r2SCAN predicts that V substituting for Mo in CrMoF6 (space group R-3) (1 in 4) (remark: doubtful) has a calculated widest gap near the Fermi level of 0.872 eV.

r2SCAN predicts that P substituting for S in MgZn3STe3 (space group Amm2) (1 in 4) has a calculated widest gap near the Fermi level of 1.158 eV and a calculated gap between filled and empty levels of 0.000 eV.

HSE06+D3(BJ) gives Cd_In (site 1 of 4) in ordered In₀.₅Ga₀.₅Se₀.₈₇₅Te₀.₁₂₅ (space group P1, No. 1) (1/8 substitution) a calculated widest gap near the Fermi level of 0.584 eV and a calculated gap between filled and empty levels of 0.000 eV.

HSE06+D3(BJ) gives Sr₂TeBr₂ (space group P3̄m1, No. 164) a calculated widest gap near the Fermi level of 3.743 eV and a calculated gap between filled and empty levels of 3.743 eV.

DD-RSH-CAM predicts that Ru_Bi in bismuth oxyselenide (space group I4/mmm, No. 139) (doped with 3.85% ruthenium) has a calculated widest gap near the Fermi level of 1.267 eV, a calculated gap between filled and empty levels of 1.267 eV, a net spin moment of the cell of 5 μB and a largest spin moment on one atom of 3.555 μB.

evGW0@PBEsol gives potassium metaniobate (space group Fd3̄m, No. 227) a calculated widest gap near the Fermi level of 4.011 eV and a calculated gap between filled and empty levels of 4.011 eV.

mTASK predicts that Cl_F in HfVF₆ (space group Fm3̄m, No. 225) (doped with 16.7% chlorine) (remark: doubtful) has a calculated widest gap near the Fermi level of 3.593 eV.

When MgTe (phase not stated) is measured, the band gap is 3.5 eV (approximate value). GW (G0W0 from r2SCAN) predicts that NiAs-type magnesium telluride (space group P6₃/mmc, No. 194) has a calculated widest gap near the Fermi level of 1.596 eV and a calculated gap between filled and empty levels of 1.596 eV.

HSE06 predicts that elpasolite Rb₂NaAlF₆ has a calculated widest gap near the Fermi level of 9.500 eV and a calculated gap between filled and empty levels of 9.500 eV.

B1WC predicts that neutral Hᵢ in Ba₄MnTaO₈ (space group Cmmm, No. 65) (simulation box of 28 atoms) has a calculated widest gap near the Fermi level of 1.738 eV, a calculated gap between filled and empty levels of 1.738 eV, a net spin moment of the cell of 9 μB and a largest spin moment on one atom of 4.434 μB.

HSE06 predicts that Zr_Hf (10-fold site) in HfNiSi (space group R3̄m, No. 166) (doped with 25% zirconium) has a calculated widest gap near the Fermi level of 0.407 eV and a calculated gap between filled and empty levels of 0.407 eV.

HSE06 gives Ti_Sc (site 2 of 2) in ordered Sc₀.₄Ga₀.₄Al₀.₂N (space group R3m, No. 160) (1/8 substitution) a calculated widest gap near the Fermi level of 2.089 eV and a calculated gap between filled and empty levels of 0.000 eV.

As measured, undoped GaP0.5As0.5 (alloy, F-43m) has a band gap of 2.05 eV. HSE06 predicts that a neutral Ga vacancy (site 3 of 4) in Ga2PAs (space group Pmc21) (32-atom cell) has a calculated widest gap near the Fermi level of 1.344 eV.

Experiment gives undoped PbSe0.5Te0.5 (alloy, Fm-3m) a band gap of 0.3 eV (300 K, optical gap). HSE06 gives neutral V_Se (site 2 of 2) in ordered PbSe₀.₅Te₀.₅ (space group C2/m, No. 12) (simulation box of 36 atoms) a calculated widest gap near the Fermi level of 0.262 eV and a calculated gap between filled and empty levels of 0.213 eV.

In experiments on FeSO4 (orthorhombic, Cmcm), the ordered moment is 4.1 μB (for Fe, 4.2 K). HSE06 gives iron(II) sulphate (space group Pmn2₁, No. 31) (remark: not the ground state) a calculated widest gap near the Fermi level of 4.106 eV, a calculated gap between filled and empty levels of 4.106 eV and a largest spin moment on one atom of 3.616 μB.

HSE06 gives Ga_As in Sb₂AsS₂ (space group C2/m, No. 12) (doped with 16.7% gallium) a calculated widest gap near the Fermi level of 0.961 eV and a calculated gap between filled and empty levels of 0.961 eV.

In the lab, MgSiAs2 (I-42d) shows a band gap of 1.83 eV. r2SCAN predicts that chalcopyrite MgSiAs2 (space group I-42d) has a calculated widest gap near the Fermi level of 1.526 eV and a calculated gap between filled and empty levels of 1.526 eV.

When undoped SrNbNO2 (perovskite) is measured, the optical gap is 1.8 eV (powder, approximate value). HSE06 gives As substituting for N in SrNbNO2 (space group Ima2) (1 in 6) a calculated widest gap near the Fermi level of 1.405 eV and a calculated gap between filled and empty levels of 1.405 eV.

HSE06 predicts that a neutral O vacancy (next to 1 Sn and 3 Zn) in MgZn3Sn2O8 (space group Imm2) (28-atom cell) has a calculated widest gap near the Fermi level of 1.884 eV and a calculated gap between filled and empty levels of 1.884 eV.

HSE06 gives ordered TlCl₀.₆Br₀.₄ (space group C2/m, No. 12) a calculated widest gap near the Fermi level of 3.105 eV and a calculated gap between filled and empty levels of 3.105 eV.

LDA predicts that ordered ZnS₀.₅Se₀.₂₅Te₀.₂₅ (space group Pmm2, No. 25) has a calculated widest gap near the Fermi level of 0.788 eV and a calculated gap between filled and empty levels of 0.788 eV.

DD-RSH-CAM+SOC predicts that Pb_Ca in ordered Ba₀.₅Ca₀.₅S (space group P6₃/mmc, No. 194) (1/8 substitution) has a calculated widest gap near the Fermi level of 3.416 eV and a calculated gap between filled and empty levels of 3.416 eV.

HSE06+D3(BJ) predicts that a neutral Li interstitial in In4Se3S (space group Pmm2) (32-atom cell) has a calculated widest gap near the Fermi level of 1.187 eV and a calculated gap between filled and empty levels of 0.000 eV.

Experimentally, undoped Mg2SiO4 (forsterite, Pnma) has a band gap of 8.4 eV (single crystal). r2SCAN predicts that As substituting for O in Mg2SiO4 (space group Fd-3m) (1 in 16) has a calculated widest gap near the Fermi level of 1.179 eV and a calculated gap between filled and empty levels of 0.000 eV.